Computed values

r²SCAN gives Ti2Te in P6_3/mmc a volume of 20.2 Å³ per atom.
r²SCAN predicts that K2SrCdCl6 in Fm-3m has an energy of formation of -2.10 eV per atom.
r²SCAN+D3(BJ) gives GdAuSTe in R-3m a density of states within about 0.2 eV of the Fermi level of 0.009 states/eV per atom and a largest spin moment on one atom of 7.019 μB.
PET-OMAD-S (machine-learned potential) gives YTlSe2 in P6_3/mmc a shear modulus (Hill average) of 21.79 GPa, a Young's modulus (Hill average) of 55.76 GPa, an elastic constant C11 of 68.96 GPa, an elastic constant C12 of 26.48 GPa, an elastic constant C13 of 28.67 GPa and an elastic constant C33 of 74.63 GPa.
HSE06 predicts that HfMnPtRh in F-43m has a net moment of 1.37 μB per atom.
LDA predicts that MgCd4Se5 in I-4 has a mean electron mass of 0.07 electron masses.
GGA-PBEsol gives KInGe in P-6m2 a density of states within about 0.2 eV of the Fermi level of 0.107 states/eV per atom.
r²SCAN+D4 predicts that MgZnTe2 in P-4m2 (-0.75% biaxial strain in the (001) plane) has a calculated band gap of 2.30 eV.
PET-OMat-S+D3(BJ) (machine-learned potential) predicts that alpha-CuGaO2 (at 7.5 GPa) has a volume of 10.6 Å³ per atom. Measurements on CuGaO2 (R-3m) at ambient pressure find a volume of 11.32 Å³/atom (diffraction).
HISS gives NaAgHgSiTe4 in I-4 a lowest optical phonon at the zone centre (negative if imaginary) of 19.60 cm⁻¹.
DD-PBE0 predicts that TlLaSTe in R3m (on the lattice of KLaSTe) has a calculated band gap of 2.14 eV.
SevenNet-0 (machine-learned potential) predicts that CaMg2P2O8 in R-3 has a volume of 11.2 Å³ per atom.